- CaMgCu (P4/nmm, No. 129), (100) face, 16.9 Å film: GGA-PBEsol density of states N(E) averaged over approximately EF ± 0.2 eV 0.689 states/eV per atom
- HfZrAuAg (P4mm): r2SCAN+SOC density of states N(E) averaged over approximately EF ± 0.2 eV 0.507 states/eV per atom, average electron speed at the Fermi level 4.608 10⁵ m/s
- L12 TiIr3 (Pm-3m), (311) surface, 4.6 Å film: GGA-PBEsol density of states N(E) averaged over approximately EF ± 0.2 eV 1.162 states/eV per atom
- AuCu₅ (P-62m, No. 189): WC density of states N(E) averaged over approximately EF ± 0.2 eV 0.316 states/eV per atom
- Ti₃V (Cmcm, No. 63), (010) face, 8.4 Å film: r²SCAN density of states N(E) averaged over approximately EF ± 0.2 eV 1.187 states/eV per atom
- Sc₂PdAg (P4/mmm, No. 123): r²SCAN density of states N(E) averaged over approximately EF ± 0.2 eV 0.753 states/eV per atom, average electron speed at the Fermi level 5.078 10⁵ m/s
- UPdSn (P6₃/mmc, No. 194): PBEsol+SOC density of states N(E) averaged over approximately EF ± 0.2 eV 1.569 states/eV per atom, largest local magnetic moment (spin contribution) 2.168 μB, largest absolute orbital contribution to an atom's magnetic moment 1.230 μB [measured: UPdSn (antiferromagnetic phase, P63mc): ordered moment 2 μB (for U)]
- V₈Mo (I4/mmm, No. 139), (100) face, 17.9 Å film: LDA density of states N(E) averaged over approximately EF ± 0.2 eV 1.357 states/eV per atom
- Hf₆SnC (R-3, No. 148): GGA-PBEsol density of states N(E) averaged over approximately EF ± 0.2 eV 0.745 states/eV per atom, G_Hill 61.98 GPa, Young's modulus (Voigt–Reuss–Hill average) 159.9 GPa, elastic stiffness coefficient c11 202.8 GPa, elastic stiffness coefficient c12 74.49 GPa, elastic stiffness coefficient c13 89.47 GPa
- Nb₈Ir (I4/mmm, No. 139): HSE12s density of states N(E) averaged over approximately EF ± 0.2 eV 0.740 states/eV per atom
- Au (Im-3m), (311) surface, 3.4 Å film: r2SCAN+SOC density of states N(E) averaged over approximately EF ± 0.2 eV 0.388 states/eV per atom
- HfPdCuIn (F-43m, No. 216), (110) face, 13.6 Å film: r²SCAN density of states N(E) averaged over approximately EF ± 0.2 eV 0.514 states/eV per atom